Simulation summary

In the lab, BiSI (Pnma) shows an optical gap of 1.58 eV (light polarised E perpendicular to c).
Task: estimate the DD-RSH-CAM with spin-orbit coupling result for orthorhombic BiSI (space group Pmmn, No. 59).
Answer: calculated bandgap 1.54 eV

Task: estimate the r²SCAN+rVV10 result for tetragonal CsHBr₂ (space group I4/mcm, No. 140).
Answer: atomic volume 33.4 A^3/atom

Task: estimate the r2SCAN meta-GGA result for FrUTaO6 (space group Imma) (no spin).
Answer: shear modulus 61.9 GPa and Young's modulus (Y) 154 GPa

Q: What does r2SCAN meta-GGA give for tetragonal Li₂PtH₂ (space group I4/mmm, No. 139)?
A: The intrinsic resistivity at 300 K is 9.2 μΩ·cm.

Task: estimate the r2SCAN meta-GGA result for monoclinic Na₂H(OH) (space group Cm, No. 8).
Answer: formation enthalpy -0.97 eV atom⁻¹

Task: estimate the r2SCAN meta-GGA result for tetragonal RbPt₄Si₃ (space group P4/mmm, No. 123).
Answer: intrinsic resistivity at 300 K 20.0 μΩ·cm

Task: estimate the DFT (PBE) result for tetragonal UIr₂B₂C (space group I4/mmm, No. 139).
Answer: formation enthalpy -0.44 eV atom⁻¹

Task: estimate the r2SCAN meta-GGA result for Sc3Al2C2O2N (space group R-3m).
Answer: electronic contribution to the dielectric constant 8.15, frequency of the lowest-lying optical mode 114 1/cm, frequency of the highest optical mode at the Γ point (LO–TO splitting included) 780 1/cm, maximum refractive index n over all polarization directions 2.99 and maximum principal value of the scandium Born effective charge tensor 4.75 e

Experimentally, AgTaF6 (P42/mcm) has a volume of 14.98 Å³/atom (diffraction).
Q: What does r2SCAN meta-GGA give for rhombohedral AgTaF₆ (space group R-3, No. 148)?
A: The atomic volume is 16.2 A^3/atom.

Q: What does r2SCAN meta-GGA give for monoclinic K₂NbO₃(OH) (space group Pc, No. 7) (remark: without LO-TO splitting)?
A: The highest Γ-point phonon frequency is 3831 1/cm.

Q: What does HSE06 hybrid DFT give for stannite-type Cu₂ZnGeS₄?
A: The formation enthalpy is -0.58 eV atom⁻¹.

In the lab, NiWO4 (P2/c) shows a band gap of 3.0 eV (monoclinic wolframite, powder, 300 K, optical absorption).
Task: estimate the HSE06 hybrid DFT result for NiWO4 (space group P2/c).
Answer: calculated bandgap 3.74 eV

Q: What does r2SCAN meta-GGA give for Ag2WS4 (space group I-42m)?
A: The formation enthalpy is -0.38 eV atom⁻¹.

Task: estimate the r2SCAN meta-GGA result for tetragonal Mn₃SbN (space group P-4m2, No. 115).
Answer: magnetization M 0.00 μ_B/atom

Q: What does time-dependent r²SCAN give for Mg2Ir5BeB2 (space group P4/mbm)?
A: The energy of the dominant peak in the electron energy-loss spectrum from time-dependent DFT is 25.9 eV.

Task: estimate the DFT (PBEsol) result for tetragonal SrPtSi₃ (space group I4mm, No. 107).
Answer: phonon-limited resistivity along the most conductive direction at 300 K 18.64 μΩ·cm, ρ_max/ρ_min over crystal directions 1.49, resistivity due to phonon scattering at 77 K, calculated with Ziman's formula 2.43 μΩ·cm, phonon-limited (1/ρ)(dρ/dT) at T = 300 K 0.39 % per K, Drude relaxation time at 300 K 10.5 fs and PBEsol plasma energy 4.72 eV